First-principles data

1. HgGaAlGeAs4 (space group Pc): HSE06 calculated least direct gap 0.93 eV
2. La2Cu2O5 (space group Pnma): r2SCAN+U density 6.74 g/cm³, energy above competing phases 71 meV/atom
3. Sc4Zr3O12 (space group R3): HSE06 calculated least direct gap 5.80 eV, calculated band gap with spin-orbit coupling 5.72 eV
4. LaAcSb2 (space group R-3m): r2SCAN formation energy -1.52 eV per atom
5. TlScTe2 (space group R-3m), temperature: 300: HSE06 lattice thermal conductivity along c at 300 K by the Boltzmann equation in HSE06 0.70 W/(m K)
6. K2CaSi4 (space group Pmmn), temperature: 300: Boltzmann equation in r2SCAN mean width of the phonons, as a share of their frequency, at 300 K by the Boltzmann equation in r2SCAN 14.72 %
7. Fe3Co4Ni8Ga (space group I4/mmm): r2SCAN volume 10.9 Å³ per atom
8. HfTe (space group R-3m): r2SCAN+rVV10 bulk modulus 39 GPa
9. LiVS2 (lithium vanadium disulfide) (space group P31m): HSE06 calculated least direct gap 1.56 eV
10. LiSbO2 (100) (space group C2/c): r2SCAN+rVV10 surface energy 0.20 J/m²
11. AgCu2Sc3Se6 (space group C2/m): r2SCAN's bands fitted to HSE06's (with spin-orbit coupling) band gap of the bands used, in HSE06 with spin-orbit coupling 1.63 eV
12. α-chromium(III) oxide, temperature: 300, grain: 20: PBEsol (remark: without scattering by spins) lattice thermal conductivity in its best direction at 300 K by the Boltzmann equation in PBEsol 45.82 W/(m K), mean lattice thermal conductivity with one isotope of each element at 300 K by the Boltzmann equation in PBEsol 34.19 W/(m K), lattice thermal conductivity along a at 300 K by the Boltzmann equation in PBEsol 27.84 W/(m K), lattice thermal conductivity along b at 300 K by the Boltzmann equation in PBEsol 27.84 W/(m K), lattice thermal conductivity along c at 300 K by the Boltzmann equation in PBEsol 45.82 W/(m K); vs lab value: thermal conductivity = 13 W/(m K) (300 K), thermal conductivity = 7.5 W/(m K) (ceramic)